1. AgAl4NiPtRu (space group Pmmm, #47): HSE12s calculated bandgap energy 0.00 eV
2. MoWRu2Ni4Si10 (space group C2): r²SCAN average Mo-site bond length (4 nearest neighbors) 2.437 Å
3. BaO3Si (space group Pm-3m, #221), on the lattice of SrSiO3: HSE electron effective mass m* 0.32 m_0
4. N3NbSr2 (space group C2/c, #15): r²SCAN average volume per atom 17.7 A^3/atom
5. AuS (space group C2/m, #12): r²SCAN+D3(BJ) ρ_calc 8.795 g/cm^3, mean nearest-neighbour distance 2.315 Å, cell parameter a 8.206 Å, b 3.500 Å, unit-cell parameter c 6.203 Å, β (conventional cell) 103.9 °
6. Al5Cr6Mn (space group Cmmm, #65): GGA-PBEsol (remark: doubtful) density of electronic states g(E) within roughly 0.4 eV on either side of the Fermi level 0.749 states/eV per atom, DOS spin polarization near E_F -33.98 %, maximum atom-resolved spin moment 2.302 μB
7. C3Ge5PbSi7 (space group R3m, #160): PET-MAD-S 1.6 (machine-learned potential) average volume per atom 18.1 A^3/atom
8. Ba4BiO6 (space group R-3c), +1.2% biaxial strain in the (10-10) plane: MACE-MPA-0 (machine-learned potential) average volume per atom 20.1 A^3/atom
9. TaW4MoN6 (space group P-6m2), +3% biaxial strain in the (11-20) plane, other dimensions held: GGA-PBEsol density of electronic states g(E) within roughly 0.4 eV on either side of the Fermi level 0.517 states/eV per atom, strain energy 48.68 meV/atom, mean in-plane stress (negative in compression) 24.59 GPa
10. Li3PS4 (space group I-42m, #121): r²SCAN ρ_calc 1.926 g/cm^3, mean nearest-neighbour distance 2.195 Å, unit-cell parameter c 10.08 Å, average Li-site bond length (4 nearest neighbors) 2.443 Å
11. BaIrK2O4 (space group I-4m2, #119), +1% biaxial strain in the (001) plane: optB88-vdW maximum atom-resolved spin moment 1.518 μB
12. CuAu-ordered CuInS2, +1% uniaxial strain along [110]: GGA-PBEsol spectral reflectance at 589 nm 26.23 %, refractive index at 589 nm 2.833, extinction coefficient κ (λ = 589 nm) 0.819, refractive index at 193 nm 1.808, extinction coefficient κ (λ = 193 nm) 1.770; vs observed: unstrained CuInS2 (chalcopyrite, I-42d): refractive index 2.6
13. Ta4W5 (space group I4/mmm, #139): HISS density of electronic states g(E) within roughly 0.2 eV on either side of the Fermi level 0.547 states/eV per atom
14. O5Os2P (space group I41/amd, #141): r²SCAN (remark: doubtful) spectral reflectance at 589 nm 20.46 %, refractive index at 589 nm 2.507
15. C2H8MnN2O4Te2 (space group P21/c, #14), at 8 GPa: LDA+U net spin moment 0.26 μ_B/atom
16. UPSe (space group P4/nmm): HSE average volume per atom 21.2 A^3/atom; vs observed: volume 21.30 Å³/atom (diffraction)